First-principles data

At the PBE0 level, Nb₂Sn₃S₁₀ (No. 12) (+1.5% shear, axes [010] and [100]) shows a calculated min. direct gap of 1.471 eV.
According to r²SCAN, YAlO₂S (No. 99) ((001) plane strained biaxially by -3.6%, remaining dimensions unchanged) has a calculated min. direct gap of 4.136 eV.
According to PBE0, Pb2Ti4O9F2 (C2/m) (-1% biaxial strain in the (010) plane) has a calculated min. direct gap of 4.775 eV.
In experiments on unstrained AgAlSe2 (I-42d), the band gap is 2.55 eV. According to WC, chalcopyrite silver aluminium selenide (+1.6% [110] uniaxial strain, lateral dimensions fixed) has a calculated min. direct gap of 0.991 eV.
As measured, Kr (solid, Fm-3m) has a band gap of 11.7 eV. At the evGW@r²SCAN level, krypton (Kr) (No. 229) shows a calculated min. direct gap of 12.61 eV.
As measured, unstrained InS (orthorhombic, Pnnm) has a smallest direct gap of 2.58 eV (single crystal, 10 K, optical absorption). At the DD-RSH-CAM level, indium monosulfide (InS) (No. 58) (+3% [100] uniaxial strain, lateral dimensions fixed) shows a calculated min. direct gap of 2.786 eV.
According to B1WC, Ba₂AuN (No. 166) has a calculated min. direct gap of 1.231 eV.
At the r²SCAN level, Hg₄P₆N₁₂S (No. 217) shows a calculated min. direct gap of 2.429 eV.
At the evGW0@r²SCAN level, CaGe4O9 (C2) (+1% biaxial strain in the (010) plane) shows a calculated min. direct gap of 5.957 eV.
At the SOGGA11-X level, MgBePbGeAs₄ (No. 5) (at the lattice parameters of MgBeSnPbAs₄) shows a calculated min. direct gap of 2.110 eV.
At the DD-r²SCANH level, ScGaF₆ (No. 148) shows a calculated min. direct gap of 12.73 eV.
At the HSE06 level, SrPb₂Se₃ (No. 71) shows a calculated min. direct gap of 1.952 eV.
According to GW (G0W0 from PBE), TiSi2O6 (C2) has a calculated min. direct gap of 7.351 eV.
At the HSE06+D3(BJ) level, ZrSn₂Se₆ (No. 162) shows a calculated min. direct gap of 0.925 eV.
In experiments on unstrained SnS (orthorhombic puckered-layer (Pmcn), Pnma), the smallest direct gap is 1.28 eV (300 K, polarized reflection/transmission). According to r²SCAN, β-SnS (Cmcm) (+2% biaxial strain in the (001) plane) has a calculated min. direct gap of 1.057 eV.
At the optB88-vdW level, Hg₂Cd₅S₇ (No. 119) (at the lattice parameters of Hg₂Zn₅S₇) shows a calculated min. direct gap of 0.719 eV.
Experimentally, unstrained Zr0.5Ti0.5O2 (alloy, Pbcn) has a band gap of 3.65 eV (diffuse reflectance at room temperature). At the HSE06 level, ordered Zr₀.₅Ti₀.₅O₂ (No. 13) ((010)-plane biaxial strain: -3%) shows a calculated min. direct gap of 5.117 eV.
At the r²SCAN level, MgPb₃S₃Se (No. 160) ((0001) plane strained biaxially by +4.5%, remaining dimensions unchanged) shows a calculated min. direct gap of 1.066 eV.
At the evGW0@r²SCAN level, Ga₂Al₃PAs₄ (No. 44) shows a calculated min. direct gap of 2.122 eV.
At the LDA level, BaSrHgSn (F-43m) (remark: doubtful: the gap is so narrow that the bands may be crossed or inverted) shows a calculated min. direct gap of 0.375 eV.
At the M11 level, ZnY₂GeN₄ (No. 121) shows a calculated min. direct gap of 8.043 eV.
As measured, LiTaO3 (R3c) has a smallest direct gap of 4.9 eV (298 K). According to r²SCANh, LiTaO3 (R-3c) has a calculated min. direct gap of 4.638 eV.
According to PBE0, BeSnPAs (No. 9) has a calculated min. direct gap of 2.174 eV.
At the r²SCAN0 level, C₁₀H₈BCl₂N₂ (No. 2) shows a calculated min. direct gap of 1.024 eV.
At the PBEsol level, Ti₂Au₂AlIn (No. 115) shows a calculated min. direct gap of 0.557 eV.
At the PBEsol level, ordered AlAs₀.₅Sb₀.₅ (No. 160) (at the lattice parameters of Ga₂AsSb) shows a calculated min. direct gap of 0.635 eV.
At the HLE16 level, B₇N₂P₃As₂ (No. 160) shows a calculated min. direct gap of 0.424 eV.
According to HSE06, In₂GaBN₄ (No. 38) has a calculated min. direct gap of 1.361 eV.
At the HSE06 level, RaPtCl₆ (No. 166) shows a calculated min. direct gap of 3.037 eV and a hole effective mass (harmonic mean over directions) of 1.746 m_e.
In the lab, unstrained Ag2GeS3 (Cmc21) shows a smallest direct gap of 2.13 eV (powder, UV-vis diffuse reflectance). At the evGW0@r²SCAN level, Ag₂GeS₃ (No. 36) ((100)-plane biaxial strain: +2.4%) shows a calculated min. direct gap of 1.831 eV.
In experiments on unstrained ZrS3 (ZrSe3 type, P21/m), the smallest direct gap is 2.57 eV (single crystal, E perpendicular to b, optical absorption). According to SCAN0, zirconium trisulfide (ZrS₃) (No. 11) ([001] axis strained uniaxially by -0.75%) has a calculated min. direct gap of 2.998 eV.
According to DD-r²SCANH, Lu₂ScAlO₆ (No. 12) has a calculated min. direct gap of 6.626 eV.